{"compound": "Ti3NbN4", "space_group": "P4/mmm, no. 123", "system": "(110) slab, 4.3 Å film", "method": "PBE", "work function φ [eV]": 2.82}
{"compound": "In3As2Sb", "space_group": "P1, no. 1", "system": "Si at the In position (site 6 of 6), 1 in 12", "method": "r2SCAN", "lattice parameter a [angstrom]": 4.430, "unit cell dimension b [angstrom]": 7.631, "c-axis length [angstrom]": 11.62, "average bond length at the dopant site (4 nearest neighbors) [angstrom]": 2.497, "atomic volume change ΔΩ/Ω0 [%]": -1.410}
{"compound": "Hf2Zr3C2N3", "space_group": "Immm, no. 71", "system": "(010) slab, 9.1 Å film", "method": "PBEsol", "surface energy γ [J m⁻²]": 1.69}
{"compound": "4H-germanium", "space_group": "P63/mmc, no. 194", "system": "(0001) slab, 13.1 Å film, hydrogen-capped", "method": "HSEsol", "E_vac − E_CBM [eV]": 3.87}
{"compound": "LiBaBi", "space_group": "P-62m, no. 189", "method": "PBEsol", "remark": "doubtful: it includes the strain energy of another functional's geometry", "formation energy [eV per atom]": -0.81}
{"compound": "LiSrN", "space_group": "P42/mmc, no. 131", "system": "neutral Sr self-interstitial, 24-atom cell", "method": "PBE", "displacement d_max of the most displaced host atom [angstrom]": 1.288}
{"compound": "Sn3ZnO4", "space_group": "Pmm2, no. 25", "system": "isolated sheet, 1 layer", "method": "r2SCAN+D3(BJ)", "formation energy [eV per atom]": -1.27}
{"compound": "tungstenite (tungsten disulphide)", "space_group": "P63/mmc, no. 194", "system": "isolated sheet, 3 layers", "experiment": "WS2 (R3m): electron affinity = 3.62 eV (film, 1 layer, inverse photoemission with UPS)", "method": "PW91", "E_vac − E_CBM [eV]": 4.05}
{"compound": "Ga5As4Sb", "space_group": "Cm, no. 8", "system": "(010) slab, 4.1 Å film", "method": "HSE06@PBE", "computed bandgap [eV]": 2.04}
{"compound": "Li9Al4", "space_group": "P-1, no. 2", "system": "(100) slab, 13.0 Å film", "method": "PBE+D3(BJ)", "density of states N(E) averaged over approximately EF ± 0.2 eV [states/eV per atom]": 0.409}
{"compound": "TaNbC2", "space_group": "R-3m, no. 166", "system": "neutral Ta-on-Nb antisite, 28-atom cell, from the pure elements", "method": "r2SCAN", "formation energy [eV]": -0.10}
{"compound": "β-MoGe2", "space_group": "I4/mmm", "system": "(001) surface, 8.2 Å film", "method": "PBE", "remark": "doubtful: it includes the strain energy of another functional's geometry", "surface energy γ [J m⁻²]": 1.35}
{"compound": "GeSi4", "space_group": "C2/m, no. 12", "system": "(100) slab, 11.3 Å film, hydrogen-capped", "method": "SevenNet-l3i5 (machine-learned potential)", "surface formation energy with respect to the bulk and H2 molecules [J m⁻²]": 0.270}
{"compound": "MnPTe3", "system": "isolated sheet", "method": "HSEsol", "magnetic moment [Bohr magnetons per atom]": 0.96}
{"compound": "NaZnAs", "space_group": "P4/nmm, no. 129", "system": "neutral Zn vacancy defect, 24-atom cell, from the pure elements", "method": "revPBE+D3(BJ)", "remark": "doubtful: it includes the strain energy of another functional's geometry", "formation energy [eV]": 1.50}
{"compound": "Ti2CoCuSb2", "space_group": "R3m", "method": "MACE-MPA-0 (machine-learned potential)", "lowest zone-center optical phonon frequency (negative if imaginary) [cm⁻¹]": 95.09}
{"compound": "Cu2AgTaSe4", "space_group": "P-42m, no. 111", "system": "Sn at the Ta position, 1 in 4", "method": "PBEsol", "substitution energy E_sub [eV]": 3.46}
{"compound": "PtNiSi2", "space_group": "Pmn21, no. 31", "system": "(100) slab, 5.3 Å film", "method": "PBE", "average nearest-neighbor distance [angstrom]": 2.307, "slab thickness d between the centres of the outermost atoms [angstrom]": 3.392, "shortest interatomic contact [angstrom]": 2.250}
{"compound": "theta-Al2Cu", "system": "(101) slab, 7.6 Å film", "method": "WC", "work function φ [eV]": 4.50}
{"compound": "orthorhombic platinum monosilicide", "space_group": "Pnma, no. 62", "system": "(001) slab, 12.0 Å film", "method": "PBE", "density of states N(E) averaged over approximately EF ± 0.2 eV [states/eV per atom]": 0.318}
{"compound": "SnNb2S6", "space_group": "C2/m", "method": "PBE+D3(BJ)", "lattice parameter a [angstrom]": 11.32, "unit cell dimension b [angstrom]": 3.203, "c-axis length [angstrom]": 10.19, "mass density [g/cm3]": 4.681, "average nearest-neighbor distance [angstrom]": 2.502, "lattice parameter β (conventional cell) [degrees]": 107.4}
{"compound": "Au4CoCuSn2", "space_group": "I4mm, no. 107", "method": "LDA", "cell volume per atom [Å³ per atom]": 16.7}
{"compound": "Al5InGa2N8", "space_group": "Cm", "method": "revPBE+D3(BJ)", "remark": "doubtful: it includes the strain energy of another functional's geometry", "formation energy [eV per atom]": -0.94}
{"compound": "Ca2Cl3Br", "space_group": "P-6m2, no. 187", "system": "(11-20) slab, 7.1 Å film", "method": "PET-OMAD-S (machine-learned potential)", "surface energy γ [J m⁻²]": 0.13}